{"compound": "cubic Mg4VN4", "space_group": "#215", "method": "PBE", "net magnetic moment [μB per atom]": 0.11}
{"compound": "InGaAl2Se6", "space_group": "Cm", "method": "PBEsol", "remark": "doubtful: it includes the strain energy of another functional's geometry", "formation energy [eV per atom]": -0.61}
{"compound": "orthorhombic HAlO2", "space_group": "#36", "method": "mBJ", "mean electron effective mass [electron masses]": 0.47}
{"compound": "orthorhombic SrSnO3", "space_group": "#74", "method": "r2SCAN", "energy relative to the Pm-3m structure [meV/atom]": -30.96}
{"compound": "rhombohedral MoAg", "space_group": "#166", "system": "same cell size and shape as MoCu", "method": "PBEsol", "elastic Debye temperature [K]": 377.7}
{"compound": "orthorhombic In2GaAlSb4", "space_group": "#25", "method": "LDA", "lowest optical phonon at the zone centre (negative if imaginary) [cm⁻¹]": 41.00}
{"compound": "trigonal HfZrTiSe6", "space_group": "#156", "method": "rSCAN", "remark": "doubtful: it includes the strain energy of another functional's geometry", "formation energy [eV per atom]": -1.45}
{"compound": "tetragonal Co5Ge2Si3", "space_group": "#123", "system": "-0.5% biaxial strain parallel to (001)", "method": "PBE", "density of states within about 0.2 eV of the Fermi level [states/eV per atom]": 0.584, "spin polarisation near the Fermi level [%]": -23.37, "largest spin moment on one atom [μB]": 0.656, "energy relative to the unstrained cell [meV/atom]": 0.386, "mean in-plane stress, positive in tension [GPa]": -1.040}
{"compound": "Sc2AlGa2N5", "space_group": "R3m", "method": "PET-OMat-S (machine-learned potential)", "formation energy [eV per atom]": -1.00}
{"compound": "trigonal Sc2Ge2Se2S3", "space_group": "#156", "method": "rVV10", "volume [Å³ per atom]": 22.6}
{"compound": "BN", "system": "free-standing 2D crystal", "method": "HSE06", "calculated band gap [eV]": 5.63}
{"compound": "trigonal Rb4GaVF12", "space_group": "#164", "method": "r2SCAN+D3(BJ)", "shear modulus (Hill average) [GPa]": 12.66, "Young's modulus (Hill average) [GPa]": 31.82, "elastic constant C11 [GPa]": 53.00, "elastic constant C12 [GPa]": 19.46, "elastic constant C13 [GPa]": 11.05}
{"compound": "trigonal MoVS4", "space_group": "#164", "system": "-1% [1-100] uniaxial strain", "method": "PBE", "net magnetic moment [μB per atom]": 0.11}
{"compound": "monoclinic WMo6CrN8", "space_group": "#6", "method": "r2SCAN", "remark": "doubtful: it includes the strain energy of another functional's geometry", "formation energy [eV per atom]": -0.46}
{"compound": "trigonal MgCd3S2Te2", "space_group": "#156", "method": "PET-OMAD-S (machine-learned potential)", "volume [Å³ per atom]": 28.7}
{"compound": "trigonal SnZnSSe", "space_group": "#156", "method": "vdW-DF2", "volume [Å³ per atom]": 31.4}
{"compound": "alpha-CaAlF5", "system": "[001]–[010] shear strain: +1.5%", "method": "PBE", "calculated band gap [eV]": 7.14}
{"compound": "tetragonal CdSnS2", "space_group": "#99", "method": "LDA", "volume [Å³ per atom]": 22.6}
{"compound": "monoclinic NiCuAl", "space_group": "#8", "system": "-1.2% [001] uniaxial strain", "method": "PBE", "density of states within about 0.2 eV of the Fermi level [states/eV per atom]": 0.503, "energy relative to the unstrained cell [meV/atom]": 0.681, "uniaxial stress, positive in tension [GPa]": -1.533}
{"compound": "orthorhombic TaWMo2P4", "space_group": "#25", "method": "PBE", "lattice constant a [Å]": 3.260, "lattice constant b [Å]": 6.470, "lattice constant c [Å]": 11.31, "density [g/cm³]": 9.477, "mean distance to the nearest neighbour [Å]": 2.473}
{"compound": "monoclinic Li2CO3", "system": "-1.5% biaxial strain parallel to (100)", "method": "PBE", "longest distance from Li to its first shell of neighbours [Å]": 2.025, "strain normal to the (100) plane [%]": 1.022}
{"compound": "rhombohedral AgTaO3", "space_group": "#167", "method": "HSE06", "calculated smallest direct gap [eV]": 3.297}
{"compound": "tetragonal KInSe2", "space_group": "#122", "system": "-1% biaxial strain parallel to (001)", "method": "PBE", "hole mass (harmonic mean over directions) [m_e]": 0.686, "energy relative to the unstrained cell [meV/atom]": 0.670, "mean in-plane stress, positive in tension [GPa]": -0.309}
{"compound": "rhombohedral YVN2Br2", "space_group": "#160", "method": "PBE+D3(BJ)", "formation energy [eV per atom]": -1.24}
{"compound": "Sc2AgTiN4", "space_group": "P-6m2", "system": "-1% biaxial strain in the (0001) plane", "method": "revPBE", "volume [Å³ per atom]": 13.3}
{"compound": "tetragonal Pb3HgSnS5", "space_group": "#107", "system": "at 4 gigapascals", "method": "PET-OMat-S (machine-learned potential)", "volume [Å³ per atom]": 24.0}
{"compound": "rhombohedral Al2PAs", "space_group": "#160", "system": "+1.2% biaxial strain parallel to (0001)", "method": "GFN1-xTB (tight binding)", "volume [Å³ per atom]": 21.8}
{"compound": "rhombohedral Mg2BiCl", "space_group": "#160", "method": "PBEsol", "density [g/cm³]": 4.617, "mean distance to the nearest neighbour [Å]": 2.648, "lattice constant a [Å]": 4.862, "lattice constant c [Å]": 15.44, "mean distance from the Bi site to its 4 nearest neighbours [Å]": 2.849}
{"compound": "monoclinic Y2Sc3N5", "space_group": "#12", "system": "+1% biaxial strain parallel to (100)", "method": "PBEsol", "energy relative to the unstrained cell [meV/atom]": 3.085, "mean in-plane stress, positive in tension [GPa]": 4.085}
{"compound": "orthorhombic Ru3NiRh2Al6", "space_group": "#65", "method": "PBEsol", "density of states within about 0.4 eV of the Fermi level [states/eV per atom]": 0.429}
{"compound": "tetragonal NaAlSi", "space_group": "#129", "experiment": "volume 21.03 Å³/atom (diffraction)", "method": "r2SCAN", "volume [Å³ per atom]": 20.6}
{"compound": "hexagonal La2O3", "space_group": "#164", "system": "+1% [11-20] uniaxial strain", "experiment": "unstrained La2O3 (P-3m1): band gap 6.0 eV", "method": "GW (G₀W₀@PBE)", "calculated band gap [eV]": 5.12}